DFT results

hybrid DFT (HSE06) predicts that Au2ClBr [P3m1] has a calculated minimum direct energy gap of 0.998 eV. PBE0@PBE predicts that a nanosheet of GaS (ε_biax = +4.5% in plane) has an electron affinity χ of 4.01 eV. rigid-ion Morse (force field) predicts that MgZnSc4O8 [F-43m] has a B0 of 163 GPa. hybrid DFT (HSE06) predicts that cubic PbS [Fm-3m, #225] (in the PbSe lattice) has a calculated band gap Eg of 1.17 eV. In experiments on unstrained PbS (cubic, Fm-3m), the band gap is 0.41 eV (298 K). PET-MAD-S 1.6 (machine-learned potential) predicts that TaNbC2 [R-3m] (-3% biaxial strain in the (0001) plane) has an atomic volume of 10.9 Å3/atom. DFT (r2SCAN) gives orthorhombic Zr2SrBa3O8 [Amm2, #38] (uniaxial strain ε = -1.5% along [001]) (remark: doubtful) a harmonic mean of the directional hole effective masses of 2.090 mₑ. DFT (PBEsol) predicts that delafossite InCuO2 [R-3m, #166] (-3% (0001) biaxial strain) (remark: without LO-TO splitting) has a highest optical phonon frequency at Γ of 667 cm⁻¹. As measured, unstrained InCuO2 (3-layer polytype, R-3m) has a highest zone-centre phonon of 678 cm⁻¹ (powder, Raman). PET-OMat-S (machine-learned potential) gives Mo6C5 [C2/m] a B0 of 163 GPa. DFT (PBE) gives TiSiC2 [P3m1] a formation energy per atom of -0.12 eV atom⁻¹. DFT (r2SCAN) predicts that tetragonal Ni3Co3Mg2C2 [P4mm, #99] has a volumetric mass density of 6.657 g/cm³, a mean distance to the closest neighbouring atom of 2.021 Å, a lattice parameter along the a axis of 3.756 Å and a unit-cell parameter c of 7.525 Å. DFT (PBEsol) gives orthorhombic Ni5Pd4Fe2Mn [Pmm2, #25] a formation energy per atom of -0.06 eV atom⁻¹. MACE-MPA-0 (machine-learned potential) gives tetragonal SnHfPb2O6 [I4mm, #107] an atomic volume of 14.4 Å3/atom. DFT (PBEsol) predicts that tetragonal CdPbSSe [P4/mmm, #123] has a formation energy per atom of -0.47 eV atom⁻¹. DFT (PBE) predicts that hexagonal Mn2SSe [P-6m2, #187] (external pressure of 5 GPa) (remark: doubtful) has a D(E) averaged from about 0.2 eV below to about 0.2 eV above EF of 0.267 states/eV per atom. SevenNet-l3i5+D3(BJ) (machine-learned potential) predicts that Zr2FeSe2S2 [Cm] (+1% biaxial strain in the (001) plane) has an atomic volume of 20.1 Å3/atom. DFT (PBEsol) predicts that rhombohedral Ta2CuHgO6 [R32, #155] has a calculated band gap Eg of 0.00 eV. DFT (PBE) predicts that tetragonal Y2Sc3N5 [I4/mmm, #139] (remark: doubtful: it includes the strain energy of another functional's geometry) has a formation energy per atom of -1.79 eV atom⁻¹. DFT (PBEsol) predicts that LiScTe4 [P21/c] (+2.25% shear strain between [010] and [001]) has an E_strain of 0.553 meV per atom and a σ_shear of 0.304 GPa. DFT (PBE) gives orthorhombic SnHfO4 [Pmmn, #59] a calculated minimum direct energy gap of 1.712 eV. rev-vdW-DF2 gives W3MoSe8 [Imm2] a harmonic mean of the directional hole effective masses of 0.899 mₑ. PET-MAD-S 1.6 (machine-learned potential) gives GaAl2P3 [P3m1] a wavenumber of the lowest-lying optical phonon at the Brillouin zone centre (negative if imaginary) of 84.44 cm⁻¹. r²SCAN+D3(BJ) gives CsKTeCl6 [F-43m] (+1.5% biaxial strain in the (111) plane) a calculated band gap Eg of 2.91 eV. MACE-MPA-0 (machine-learned potential) gives hcp Cu [P63/mmc, #194] (uniaxial strain ∥ [11-20]: +3%, transverse dimensions constant) a wavenumber of the lowest-lying optical phonon at the Brillouin zone centre (negative if imaginary) of 98.86 cm⁻¹. DFT (r2SCAN) predicts that tetragonal TiBaO3 [I4/m, #87] (-2% (001) biaxial strain) has an atomic volume of 14.9 Å3/atom. Experimentally, unstrained TiBaO3 (R3m) has a volume of 12.84 Å³/atom (diffraction).